First-principles data

PBEsol gives stannite CZSiS (-0.8% biaxial strain in the (110) plane) an onset of strong absorption (10 per μm) of 2.571 eV, a reflectance at 589 nm of 27.80 %, a refractive index at 589 nm of 3.220, an extinction coefficient at 589 nm of 0.176, a refractive index at 193 nm of 2.478 and an extinction coefficient at 193 nm of 1.789.
rVV10 predicts that C2N4O4Te3 in C2/c has a computed band gap of 0.3 eV.
BEEF-vdW gives Sr2CdSeO6 in Fm-3m (on the lattice of Ba2CdSeO6) a longitudinal speed of sound in a polycrystal of 4.703 km/s, a transverse speed of sound in a polycrystal of 2.260 km/s and an elastic Debye temperature of 311.3 K.
PBEsol gives y-YPS (+1% biaxial strain in the (010) plane) a volume of 13 Å³ per atom. When unstrained Y2Si2O7 (P21/m) is measured, the volume is 12.79 Å³/atom (diffraction).
PET-OMat-S (machine-learned potential) gives the Ti-Ru-Cu compound Ti4RuCu3 in Pmm2 an energy of formation of -0.2 eV per atom.
HSE06 gives Rb2Ge2Se5 in P2_1/c (on the lattice of K2Ge2Se5) a mean electron mass of 0.39 electron masses.
r2SCAN gives the Mn-Fe-Co-Ni compound Mn2FeCo4Ni5 in Pmm2 (+3% biaxial strain in the (001) plane) a net moment of 1.7 μB per atom.
LDA gives filled β-cristobalite-type CsTaN2 a volume of 21 Å³ per atom.
PBEsol predicts that the Mn-W compound MnW5 in Cmmm (spins ferromagnetic) has a volume of 15 Å³ per atom.
SG4 predicts that Ba4Bi2S in I4/mmm has a hole mass (harmonic mean over directions) of 0.407 m_e.
r2SCAN predicts that Sr6TeS4Se in C2/m (remark: doubtful) has a mean electron mass of 0.41 electron masses.
MACE-MPA-0 (machine-learned potential) gives B20 manganese silicide (+0.5% uniaxial strain along [001]) a volume of 12 Å³ per atom. In experiments on unstrained MnSi (P213), the volume is 11.84 Å³/atom (diffraction).
EAM (force field) predicts that TiTa2W5 in Pm has a bulk modulus of 238 GPa.
HSE06 predicts that the Mg-La-Pd-In compound MgLaPd4In2 in R-3m (remark: doubtful: it includes the strain energy of another functional's geometry) has an energy of formation of -0.9 eV per atom.
LDA gives the Mn-Co-Al compound MnCo2Al3 in I4/mmm a net moment of 0.2 μB per atom.
PBEsol+SOC gives the Hf-Fe-Cu compound Hf3Fe2Cu in P4/mmm a density of states within about 0.2 eV of the Fermi level of 0.604 states/eV per atom.
LDA predicts that SnSi4C3Ge2 in Imm2 has a density of states within about 0.2 eV of the Fermi level of 0.177 states/eV per atom.
r2SCAN gives CdHgZn3Se5 in Imm2 a mean electron mass of 0.09 electron masses.
HSE06 predicts that BaF2 in P4/nmm (-1.5% uniaxial strain along [110]) has a volume of 18 Å³ per atom. When unstrained BaF2 (Fm-3m) is measured, the volume is 19.86 Å³/atom (diffraction).
HSE06 predicts that La2Er2In2O (lanthanum erbium indium oxide) in I4/mmm has a net moment of 0.9 μB per atom.
RPA@r2SCAN predicts that ZrNb2Si2C5 in P3m1 has an energy of formation of 0.0 eV per atom.
PBEsol predicts that Mg2LaZnAs3 (magnesium lanthanum zinc arsenide) in P6_3/mmc (on the lattice of Mg2LaZnP3) (remark: doubtful: the gap is so narrow that the bands may be inverted) has a mean electron mass of 0.38 electron masses.
HSE06+D3 predicts that antimony(V) chloride in P6_3/mmc (at 1.5 GPa) has a mean electron mass of 0.39 electron masses.
LDA predicts that L21 MnPd2In (+1% biaxial strain in the (001) plane) has an orbital moment of the most magnetic element of 0.022 μB, an energy relative to the unstrained cell of -0.259 meV/atom and a mean in-plane stress, positive in tension of 0.011 GPa.